PET-MAD-S 1.6 (machine-learned potential) predicts that Ti2SiGe in Pmmm (at 5 GPa) has a volume of 14.6 Å3/atom.
PET-MAD-S 1.6 (machine-learned potential) predicts that alpha-NaS ([1-100] axis strained uniaxially by -1%) has a volume of 22.2 Å3/atom. In the lab, unstrained NaS (R-3m) shows a volume of 26.23 Å³/atom (diffraction).
PBE predicts that L11 NiCu has a volume of 11.3 Å3/atom.
PET-OMat-S (machine-learned potential) gives Mn3Al in Fm-3m, #225 (remark: not the ground state) a volume of 11.9 Å3/atom.
Vashishta (force field) predicts that zinc-blende InP ((001) in-plane biaxial strain of -2%) has a volume of 24.8 Å3/atom. Measurements on unstrained InP (F-43m) find a volume of 25.03 Å³/atom (diffraction).
PET-OMat-S (machine-learned potential) gives hcp Ir a volume of 14.6 Å3/atom. In experiments on Ir (Fm-3m), the volume is 14.15 Å³/atom (diffraction).
PBE predicts that zinc-blende GaP in F-43m has a volume of 20.9 Å3/atom. Experiment gives GaP (F-43m) a volume of 20.24 Å³/atom (diffraction).
SevenNet-0 (machine-learned potential) predicts that CdZnTe2 in P-4m2, #115 ((001) in-plane biaxial strain of -2%) has a volume of 32.3 Å3/atom.
rev-vdW-DF2 predicts that ScInN2 in R-3m, #166 has a volume of 12.2 Å3/atom.
RPBE predicts that TiAl in P4/nmm, #129 ([110] axis strained uniaxially by +1%) has a volume of 17.0 Å3/atom.
PBE+D3(BJ) predicts that Ga4SeS3 in P3m1, #156 has a volume of 22.5 Å3/atom.
WC gives YScO3 in R-3c a volume of 12.3 Å3/atom.
PET-OMat-S (machine-learned potential) predicts that Cd4HgS5 in R3m, #160 has a volume of 26.3 Å3/atom.
MACE-MPA-0 (machine-learned potential) gives Mg3ZnO4 in C2/m, #12 a volume of 9.8 Å3/atom.
PBE gives Na2CuF4 in P21/c, #14 ([010] axis strained uniaxially by +2%) a volume of 13.0 Å3/atom. When unstrained Na2CuF4 (P21/c) is measured, the volume is 12.26 Å³/atom (diffraction).
LDA gives PbZrO2Se in P4mm, #99 ((100) in-plane biaxial strain of +2%) a volume of 19.2 Å3/atom.